Simulation summary

| compound | symmetry | system | experiment | functional | remark | result |
|---|---|---|---|---|---|---|
| V2GaC | R3m | - | - | MACE-MPA-0 (machine-learned potential) | without LO-TO splitting | highest optical phonon frequency at Γ 524 cm⁻¹ |
| Mg2Cd2SeTe3 | Amm2 | - | - | hybrid DFT (HSE06) | - | orientationally averaged effective hole mass (harmonic average) 0.356 m₀; enthalpy of mixing ΔH_mix from the Amm2 end members Cd4SeTe3 and Mg4SeTe3 2.132 meV atom⁻¹ |
| CaTaIr(101) surface | P4/nmm | t_film = 3.7 Å | - | DFT (r2SCAN) | - | mean NN distance 2.588 angstrom; vertical distance between the film's topmost and bottommost nuclei 2.785 angstrom; shortest nearest-neighbor distance 2.349 angstrom |
| LaHI2 | - | neutral lanthanum vacancy (V_{La}) in a sheet, 64 atoms per supercell | - | hybrid DFT (HSE06) | - | valence band maximum below the vacuum level 6.79 eV |
| stannite Cu2CdSnSe4 | I-42m | - | - | hybrid DFT (HSE06) | - | computed highest occupied to lowest unoccupied eigenvalue gap 0.620 eV |
| ScHfCuGa | F-43m | neutral scandium-on-copper antisite (Sc_{Cu}), 32 atoms per supercell | - | DFT-PBEsol | - | mean density of states in a window of roughly ±0.4 eV centred on E_F 0.853 states/eV per atom; spin polarisation near the Fermi level 2.07 %; cell spin magnetic moment 5.523 Bohr magnetons; largest on-site spin moment 0.615 Bohr magnetons |
| Ga4Al3P7 | Imm2 | germanium-on-gallium substitution (Ge_{Ga}) (site 1 of 2), on 1 of 8 sublattice sites | - | hybrid DFT (HSE06) | doubtful: it includes the strain energy of another functional's geometry | substitution energy 1.94 eV |
| Sr3Sn2GeF18 | Immm | - | - | WC | - | effective mass of electrons 0.84 m₀ |
| orthorhombic AgCNS | - | tin-on-silver substitution (Sn_{Ag}), on 1 of 8 sublattice sites | - | GAM | - | cell spin magnetic moment 0.999 Bohr magnetons; largest on-site spin moment 0.266 Bohr magnetons |
| Rb2CdZn2S4 | C2/m | - | - | DFT (r2SCAN) | - | ΔH_f -1.11 eV per atom |
| Ta4Rh5In(101) surface | P4/mmm | t_film = 8.5 Å | - | DFT (r2SCAN) | - | surface formation energy 2.57 J/m2 |
| Ca2AuBi(110) surface | Fm-3m | t_film = 10.6 Å | - | hybrid DFT (HSE06) | doubtful: it includes the strain energy of another functional's geometry | surface formation energy 0.59 J/m2 |
| Y2CrCo2Al | C2/m | - | - | DFT-PBEsol | - | mean density of states in a window of roughly ±0.4 eV centred on E_F 1.175 states/eV per atom; spin polarisation near the Fermi level 5.90 %; largest on-site spin moment 1.885 Bohr magnetons |
| 2H-WS2 | - | - | WS2 (single layer, P63/mmc): hole mass 0.39 m_e (monolayer, film, 300 K, parabolic fit of ARPES bands) | r²SCAN+D3(BJ) | - | orientationally averaged effective hole mass (harmonic average) 0.641 m₀ |
| CsMgTlF4 | I4mm | neutral fluorine vacancy (V_{F}) (2-fold site), 35 atoms per supercell, pure elements as reference | - | SevenNet-0 (machine-learned potential) | - | formation energy E_f 3.79 eV |
| MgIrZn2(100) surface | I-4m2 | t_film = 5.6 Å | - | DFT (LDA) | doubtful: it includes the strain energy of another functional's geometry | surface formation energy 1.98 J/m2 |
| Hf2TaMoSi2(100) surface | Pmn2_1 | t_film = 3.5 Å | - | DFT (r2SCAN) | - | E_vac − E_F 3.82 eV |
| ordered Cd0.2Zn0.8S(010) surface | Imm2 | t_film = 9.6 Å | - | SOGGA | - | valence band maximum below the vacuum level 5.84 eV |
| YInO3 | P6_3cm | carbon-on-oxygen substitution (C_{O}) (site 3 of 4), on 1 of 18 sublattice sites | - | r²SCAN+D3(BJ)-ATM | - | cell spin magnetic moment 2 Bohr magnetons; largest on-site spin moment 1.190 Bohr magnetons |
| Ru2NiCu | P4/mmm | neutral Cu-on-Ru antisite, 36-atom cell, from the pure elements | - | DFT-PBEsol | - | formation energy E_f -0.47 eV |
| GdCuCd(10-10) surface | P-62m | t_film = 6.4 Å | - | DFT-PBEsol | - | E_vac − E_F 3.09 eV |
| CsRbLiDyBr6 | Pmmm | - | - | PET-OMat-S (machine-learned potential) | - | ΔH_f -1.91 eV per atom |
| BaAl4S7 | Pmn2_1 | phosphorus-on-sulfur substitution (P_{S}) (site 3 of 4), on 1 of 14 sublattice sites | - | LDA+SOC | doubtful | computed largest E_g near the Fermi energy 1.943 eV |
| K3ZrTa2O9 | P-3m1 | neutral oxygen vacancy (V_{O}) (next to 2 Ta), 30 atoms per supercell | - | DFT (r2SCAN) | - | average outward movement of the atoms coordinating the defect site 0.255 angstrom; largest atomic shift in the host crystal 0.255 angstrom |
| Rb2AgPS4(001) surface | P-1 | t_film = 10.1 Å | - | DFT (r2SCAN) | - | valence band maximum below the vacuum level 4.20 eV |
| MgFeF4 | C2/c | oxygen-on-fluorine substitution (O_{F}) (next to 1 Fe and 2 Mg), on 1 of 16 sublattice sites | - | hybrid DFT (HSE06) | - | computed largest E_g near the Fermi energy 1.906 eV; computed highest occupied to lowest unoccupied eigenvalue gap 0.907 eV; cell spin magnetic moment 17 Bohr magnetons; largest on-site spin moment 4.085 Bohr magnetons |
| YBiO2I2 | - | 2D slab | - | WC | - | computed largest E_g near the Fermi energy 1.764 eV; computed highest occupied to lowest unoccupied eigenvalue gap 1.764 eV |
| HfAs | R3m | zirconium-on-hafnium substitution (Zr_{Hf}) (site 2 of 2), on 1 of 14 sublattice sites | - | rev-vdW-DF2 | doubtful: it includes the strain energy of another functional's geometry | substitution energy -0.39 eV |
| HfPtSi | Pnma | manganese-on-silicon substitution (Mn_{Si}), on 1 of 8 sublattice sites | - | r²SCAN+rVV10 | - | substitution energy 2.12 eV |
| Sn2Si4C3Ge3 | Pm | neutral silicon-on-tin antisite (Si_{Sn}) (next to 1 C), 24 atoms per supercell | - | hybrid DFT (HSE06) | - | mean density of states in a window of roughly ±0.4 eV centred on E_F 0.173 states/eV per atom |
| AgNbSe3 | Cmcm | - | - | GAM | - | mean density of states in a window of roughly ±0.2 eV centred on E_F 0.117 states/eV per atom |
| AgMnSe2 | R3m | magnesium-on-manganese substitution (Mg_{Mn}), on 1 of 7 sublattice sites | - | DFT (r2SCAN) | not the ground state | substitution energy -0.74 eV |